With PBE, we obtain for Si5C [I-4m2] a density of states within about 0.4 eV of the Fermi level of 0.078 states/eV per atom. With r2SCAN, we obtain for Mo2SSe2Te [P21/m] a hole mass (harmonic mean over directions) of 1.112 m_e. With PBE, we obtain for the Vac_{O}× defect (next to 1 Ga and 1 Ta) in Ba2GaTaO6 [P4/mmm] (simulation box of 30 atoms) a computed widest gap near the Fermi level of 0.606 eV and a computed gap between filled and empty levels of 0.000 eV. With PBEsol+D3(BJ), we obtain for the (010) face of CdZnSSe [Pmc21] (d_slab = 21.1 Å) a computed band gap of 1.16 eV. Experimentally, Cd0.5Zn0.5S0.5Se0.5 (wurtzite, P63mc) has a band gap of 2.43 eV (film, 300 K, optical transmission). Calculations on Sr4CuCoN4 [C2/m] with r2SCAN yield a volume of 18.2 Å³ per atom. With LDA, we obtain for the (010) face of TaNb2CN2 [Imm2] (d_slab = 8.8 Å) a work function of 3.58 eV. With PET-OMat-S (machine-learned potential), we obtain for the (0001) face of corundum-type Ti2O3 [R-3c] (d_slab = 9.3 Å) a surface energy of 1.23 J/m². Calculations on CuPbO2 [P4mm] with LDA yield a mean Fermi velocity of 4.753 10⁵ m/s. Calculations on the Vac_{S}× defect in BiSI [Pnma] (simulation box of 24 atoms) with HSE06@PBE yield a computed widest gap near the Fermi level of 2.138 eV and a computed gap between filled and empty levels of 2.138 eV. Experimentally, undoped BiSI (Pnma) has a band gap of 1.59 eV. With HSE06, we obtain for the (010) face of SnGeN2 [Ima2] (d_slab = 11.7 Å) an ionization energy of 4.82 eV. Calculations on the H_{i}× defect in WC-type NbN (simulation box of 36 atoms) with PBEsol yield a largest shift of a host atom of 0.058 Å. With PET-OMat-S+D3(BJ) (machine-learned potential), we obtain for the As_{Se} defect in W2S3Se [P3m1] (on 1 of 4 sublattice sites) a substitution energy of 1.09 eV. Calculations on a sheet of Ge2SeS [Pmc21] (1 layer) with HSE06@PBE yield an electron affinity of 3.08 eV. With PBEsol, we obtain for the (11-20) face of HgZnTe2 [R3m] (d_slab = 6.7 Å) a surface energy of 0.24 J/m². With PBEsol, we obtain for the (10-11) face of SiSn [R-3m] (hydrogen-terminated film, 10.7 Å thick) (remark: doubtful) a density of states within about 0.2 eV of the Fermi level of 0.048 states/eV per atom. Calculations on Y2Bi2Se3Te3 [P1] with PBEsol yield a computed widest gap near the Fermi level of 0.840 eV and a computed gap between filled and empty levels of 0.840 eV.